## CaTi2O5 [#2], on the lattice of CaGe2O5
HSE06 results
computed lowest direct bandgap: 4.666 eV
median of the optical transition energies: 8.775 eV

## LaYIn2O6 [#123]
evGW0@r²SCAN results
computed lowest direct bandgap: 4.409 eV

## C18Br6 [#43]
PBEsol+D3(BJ) results
computed lowest direct bandgap: 1.584 eV

## Na2ZnSnSe4 [I-42m], at 2 GPa
GW (G0W0@r²SCAN) results
computed lowest direct bandgap: 3.147 eV

## wurtzite ZnTe [#186], -2% uniaxial strain along [11-20]
GLLB-SC results
computed lowest direct bandgap: 1.819 eV
experiment: ZnTe (P63mc): band gap 2.3 eV (nanostructure, micro-photoluminescence of single nanowires at room temperature)

## BiSH [#156], on the lattice of BiSF
rev-vdW-DF2 results
computed lowest direct bandgap: 1.154 eV

## BaPb2 [#62]
HSE06 results
remark: doubtful: the gap is so narrow that the bands may be crossed or inverted
computed lowest direct bandgap: 0.414 eV

## MgTaVO6 [Cm]
r2SCAN results
computed lowest direct bandgap: 2.712 eV

## CoSb2-type IrN2, -1% uniaxial strain along [010]
PBEsol results
computed lowest direct bandgap: 0.907 eV

## ScAlBr6 [#225], on the lattice of ScGaBr6
HSE06 results
computed lowest direct bandgap: 2.465 eV

## Ag2S [#63]
r2SCAN results
computed lowest direct bandgap: 1.604 eV
experiment: Ag2S (P21/c): band gap 0.9 eV (300 K)

## CFN [#59]
HISS results
computed lowest direct bandgap: 7.993 eV

## PbHgSe2 [#26]
HSE06 results
computed lowest direct bandgap: 1.777 eV
median of the optical transition energies: 4.692 eV

## Mg3Al2P4 [C2/c]
rMS-RPBEl results
computed lowest direct bandgap: 1.905 eV

## C16H12N8Se2 [P-1], at 3 GPa
SCAN0 results
computed lowest direct bandgap: 3.604 eV

## AgHF2 [#194], +2.4% biaxial strain in the (0001) plane, other dimensions held
r2SCAN results
computed lowest direct bandgap: 2.090 eV

## RbNaZnS2 [#15]
HSEsol results
computed lowest direct bandgap: 3.278 eV

## LuTaSe4 [#13]
HSE06 results
computed lowest direct bandgap: 1.227 eV
mh* (harmonic average over directions): 0.324 mₑ

## In5Ga3Se7S [#156], +2.4% biaxial strain in the (0001) plane, other dimensions held
evGW@r²SCAN results
computed lowest direct bandgap: 1.309 eV

## ZnSnO3 [R-3c]
HSE06 results
computed lowest direct bandgap: 3.145 eV
mh* (harmonic average over directions): 2.461 mₑ
experiment: ZnSnO3 (R-3): optical gap 3.7 eV (at an unstated temperature, by optical absorption)

## Li2MgSnS4 [#82]
DD-RSH-CAM results
computed lowest direct bandgap: 4.429 eV

## KSnP [#186]
r2SCAN results
computed lowest direct bandgap: 1.215 eV

## LaAgSbF [#129]
HSE06 results
computed lowest direct bandgap: 0.289 eV

## AlB5N5P [#187]
HSE06 results
computed lowest direct bandgap: 1.883 eV